Calculations on a C substitutional on O (C_{O}) (site 2 of 2) in NaBaTa2O6 (C2/m) (1 in every 18 substituted) with MACE-MPA-0 (machine-learned potential) yield a substitution energy of 5.6 eV.
Calculations on the (10-10) surface of BaMgAu2Zn2 (P-3m1) (11.7 Å film) with HSE06 (remark: doubtful: it includes the strain energy of another functional's geometry) yield a surface energy of 0.9 J/m².
Calculations on BaCuCoF6 (100) (C2) (8.4 Å thick layer) with PET-OMat-S (machine-learned potential) yield a surface energy of 0.4 J/m².
Calculations on K2CuVS4 (100) (Fddd) (6.7 Å thick layer) with r2SCAN yield a work function of 4.0 eV.
With OFR2, we obtain for Hg4Ag5 (I4/mmm) a density of states within about 0.4 eV of the Fermi level of 0.283 states/eV per atom.
Calculations on Ca2ScPd3 (P4/mmm) with PBEsol yield a volume of 20 Å³ per atom.
With r²SCAN+D3(BJ), we obtain for Mg2Rh6C (Fm-3m) a volume of 13 Å³ per atom.
In the lab, GaAs (cubic, F-43m) shows a band gap of 1.42 eV (direct). Calculations on gallium(III) arsenide (P4_2/mnm) with HSE06 yield a computed band gap of 1.4 eV.
Calculations on Ti2NbAl3 (010) (Cmmm) (11.9 Å thick layer) with HSE06 yield a density of states within about 0.2 eV of the Fermi level of 0.517 states/eV per atom.
Calculations on U2ReAl3 (P6_3/mmc) with PBEsol+SOC yield a net moment of 0.5 μB per atom.
Calculations on a Sb substitutional on Te (Sb_{Te}) (site 3 of 4) in Mg3Cd3S2Te4 (P1) (1 in every 12 substituted) with HSE06 yield a computed widest gap near the Fermi level of 1.437 eV and a computed gap between filled and empty levels of 0.000 eV.
Calculations on ScGe3 (Cmcm) with LDA (remark: doubtful: it includes the strain energy of another functional's geometry) yield an energy of formation of -0.5 eV per atom.
With LDA, we obtain for a sheet of alpha-ZrNCl (Pmmn) (3 layers) an electron affinity of 5.0 eV.
Calculations on a neutral vacancy on the C sublattice (V_{C}) in TaNbC (P3m1) (cell size N_atoms = 27) with optPBE-vdW yield a density of states within about 0.4 eV of the Fermi level of 0.497 states/eV per atom.
With r2SCAN, we obtain for a W substitutional on Ta (W_{Ta}) (site 1 of 5) in Ta5Nb5C2N3 (P3m1) (x_W = 6.67%) a lattice constant a of 3.113 Å, a lattice constant c of 24.38 Å, a mean distance from the doped site to its 3 nearest neighbours of 2.143 Å and a change in volume per atom of -0.377 %.
With r2SCAN, we obtain for YScMn2CSi2 (010) (Cm) (5.5 Å thick layer) a density of states within about 0.2 eV of the Fermi level of 0.499 states/eV per atom, a spin polarisation near the Fermi level of 10.80 % and a largest spin moment on one atom of 2.866 μB.
Calculations on a neutral Mg antisite on the Ti site (Mg_{Ti}) in MgTi3C (Pm-3m) (40-atom host supercell, chemical potentials taken from the elemental phases) with r²SCAN+D3(BJ)-ATM yield a defect formation energy of 1.3 eV.
With PBEsol+DMFT, we obtain for a Rh substitutional on Mn (Rh_{Mn}) in MnGaGe (P4/nmm) (1 in every 8 substituted) a largest lasting moment of a d shell in the paramagnet of 2.041 μB and a largest instantaneous moment of a d shell of 2.639 μB.
Calculations on AuAgCuIn (11-20) (P3m1) (8.9 Å thick layer) with r2SCAN yield a work function of 4.3 eV.
Calculations on the (10-10) surface of Mn6Ge2P (P-62m) (16.4 Å film) with PBEsol yield a work function of 4.6 eV.
With PBEsol, we obtain for Ca2CuF8 (100) (C2/m) (13.3 Å thick layer) (remark: doubtful: so small a gap may close between the k-points) a computed band gap of 0.1 eV.
With HISS+SOC, we obtain for Ba2MgAsSb (100) (Cmc2_1) (9.5 Å thick layer) a computed band gap of 1.3 eV.
Calculations on a neutral Rh antisite on the Ti site (Rh_{Ti}) in TiRh7 (Fm-3m) (cell size N_atoms = 32) with TASK yield a density of states within about 0.4 eV of the Fermi level of 1.044 states/eV per atom.
With optB88-vdW, we obtain for SrAs (11-20) (P-6m2) (14.4 Å thick layer) (remark: doubtful: it includes the strain energy of another functional's geometry) a surface energy of 0.9 J/m².
With r2SCAN, we obtain for a La substitutional on Hf (La_{Hf}) in HfNb3O6 (R-3) (1 in every 4 substituted) a lattice constant a of 8.288 Å, a lattice constant c of 14.48 Å, a mean distance from the doped site to its 6 nearest neighbours of 2.341 Å and a change in volume per atom of 2.843 %.
With OFR2, we obtain for Cd substituting for Al (next to 8 Al and 2 Ga) in AlGa (Amm2) (1 in 15) a density of states within about 0.4 eV of the Fermi level of 0.369 states/eV per atom.
With r²SCAN+rVV10, we obtain for Cs4RbCuSb2 (R-3m) an energy of formation of -0.5 eV per atom.
With HSE06, we obtain for a neutral vacancy on the Mg sublattice (V_{Mg}) (site 1 of 2) in Mg2CdZnO4 (P4/mmm) (32-atom host supercell, chemical potentials taken from the elemental phases) (remark: doubtful: it includes the strain energy of another functional's geometry) a defect formation energy of 8.7 eV.
With r2SCAN, we obtain for FeCoPt4Ni3 (Cm) a net moment of 1.0 μB per atom.
Calculations on PdPt4Ag3 (Amm2) with PET-OMAD-S (machine-learned potential) yield a bulk modulus of 188 GPa.
With HSE06, we obtain for Pb substituting for In (site 1 of 5) in In5AlAs2Sb4 (Pm) (1 in 10) a computed gap between filled and empty levels of 0.000 eV.
In the lab, NiMoO4 (C2/m) shows an ordered moment of 1.62 μB (for Ni, 1.5 K, neutron powder diffraction). Calculations on alpha-nickel molybdate (C2/m) with vdW-DF-cx yield a largest spin moment on one atom of 1.511 μB.